Computed values

With SCAN0, we obtain for TlNbOBr4 (space group #5) ([010]–[100] shear strain: +5.4%) a theoretical E_g^dir of 3.064 eV.
In the lab, unstrained CoGa (Pm-3m) shows a volume of 11.98 Å³/atom (diffraction). Calculations on B2 CoGa (uniaxial strain ε = -1% along [001]) with PET-OMAD-S (machine-learned potential) yield a volume of 11.4 Å3/atom.
Calculations on Be2Ge2P3Sb (space group #5) with optB88-vdW yield a harmonic mean of the directional hole effective masses of 0.204 m0.
With MACE-MPA-0 (machine-learned potential), we obtain for the lithium palladium hydride LiPd2H (space group #227) a Voigt–Reuss–Hill shear modulus of 6.11 GPa, a Hill-averaged Young's modulus of 17.74 GPa, a single-crystal elastic constant C11 of 70.30 GPa, a single-crystal elastic constant C12 of 57.86 GPa, a single-crystal elastic constant C44 of 6.03 GPa and a VRH Poisson's ratio of 0.452.
Calculations on W2O2Cl5F (space group #12) with r²SCAN+rVV10 (remark: doubtful: the cell and its end members may not have kept one structure) yield an alloy formation enthalpy from the Cmcm parent compounds WOF3 and WOCl3 of -35.98 meV/atom.
With DFT-HSE06, we obtain for Rb2SeI4 (space group #139) a min. optical phonon freq. at Γ (imag. as negative) of 23.75 cm⁻¹.
With DFT-HSE06, we obtain for the copper nickel tin antimonide Cu4Ni2Sn3Sb3 (space group #155) (biaxially strained by +3% in the (11-20) plane) (remark: doubtful) an E(ε) − E(0) of 11.24 meV/atom.
Calculations on intermetallic Ti2Mn3Fe (space group #166) with DFT-PBEsol yield a volume of 12.2 Å3/atom.
Calculations on H-phase Ti2AlC with TM yield a volume of 13.7 Å3/atom.
Calculations on intermetallic Fe2Co3Mn (space group #99) with r²SCAN+rVV10 yield a volume of 11.6 Å3/atom.
Calculations on Cs2Cd2BrCl5 (space group #8) with DFT (LDA) yield a volume of 27.6 Å3/atom.
Calculations on intermetallic ZrFe4Pd (space group #216) with DFT-PBEsol yield an electronic density of states near the Fermi level (within about 0.2 eV) of 0.973 states/eV per atom, a DOS spin polarization near E_F of -20.97 % and a max. atomic spin moment m_s of 2.025 Bohr magnetons.
As measured, unstrained Ni3Sn (P63/mmc) has a volume of 12.89 Å³/atom (diffraction). Calculations on intermetallic Ni3Sn (space group #194) (uniaxial strain ε = -1.2% along [1-100]) with MACE-MPA-0 (machine-learned potential) yield a volume of 12.9 Å3/atom.
Calculations on the thallium copper oxide TlCu3O2 (space group #3) with DFT-HSE06 yield a theoretical E_g^dir of 0.812 eV.
Calculations on CdCN2 (space group #166) (biaxially strained by +3% in the (11-20) plane) with DFT-PBEsol yield a theoretical E_g^dir of 2.215 eV.
Calculations on Rb2K2BeAs2 (space group R-3m) with DFT-HSE06 yield a volume of 36.9 Å3/atom.